Within r2SCAN, BaSr$_{3}$Mg$_{2}$AsP$_{3}$ (Cm) is found to have a density of 3.602 g/cm³, a mean distance to the nearest neighbour of 2.807 Å, a lattice constant a of 16.39 Å, a lattice constant b of 4.374 Å, a lattice constant c of 7.931 Å and a β of the conventional cell of 90.50 °.
Within r2SCAN, ZrPtO$_{4}$ (I4$_{1}$md) is found to have a density of 8.122 g/cm³, a mean distance to the nearest neighbour of 2.011 Å, a lattice constant a of 6.697 Å, a lattice constant c of 6.388 Å and a mean distance from the Zr site to its 6 nearest neighbours of 2.083 Å.
When Sr2NCl (R-3m) is measured, a = 3.889, c = 20.898 Å (diffraction). Within r2SCAN, Sr$_{2}$NCl (R$\bar{3}$m) is found to have a density of 4.051 g/cm³, a mean distance to the nearest neighbour of 2.743 Å, a lattice constant a of 3.889 Å, a lattice constant c of 21.10 Å and a mean distance from the Sr site to its 3 nearest neighbours of 2.615 Å.
Ba$_{2}$PdO$_{4}$ (Cmmm) was studied in HSE06, where its density equals 5.524 g/cm³, its mean distance to the nearest neighbour equals 2.221 Å, its lattice constant a equals 7.969 Å, its lattice constant b equals 9.985 Å, its lattice constant c equals 3.363 Å and its mean distance from the Ba site to its 6 nearest neighbours equals 2.632 Å.
Within r2SCAN, W$_{2}$Au$_{3}$Zn (P4/mmm) is found to have a density of 17.68 g/cm³, a mean distance to the nearest neighbour of 2.779 Å, a lattice constant a of 2.779 Å, a lattice constant c of 12.45 Å and a mean distance from the Au site to its 12 nearest neighbours of 2.832 Å.
Within r2SCAN, Sc$_{2}$MnOs$_{2}$Sn (P$\bar{3}$m1) is found to have a density of 10.56 g/cm³, a mean distance to the nearest neighbour of 2.761 Å, a lattice constant a of 4.583 Å, a lattice constant c of 5.567 Å and a mean distance from the Os site to its 14 nearest neighbours of 2.992 Å.
LaCo2Ga2 (I4/mmm) was studied in r2SCAN, where its density equals 7.635 g/cm³, its mean distance to the nearest neighbour equals 2.528 Å, its lattice constant a equals 4.150 Å, its lattice constant c equals 10.01 Å and its mean distance from the Co site to its 4 nearest neighbours equals 2.347 Å.
Hf$_{3}$WSe$_{5}$Te$_{3}$ (P3m1) was studied in r2SCAN+rVV10, where its density equals 8.021 g/cm³, its mean distance to the nearest neighbour equals 2.704 Å, its lattice constant a equals 3.730 Å, its lattice constant c equals 25.72 Å and its mean distance from the W site to its 6 nearest neighbours equals 2.678 Å.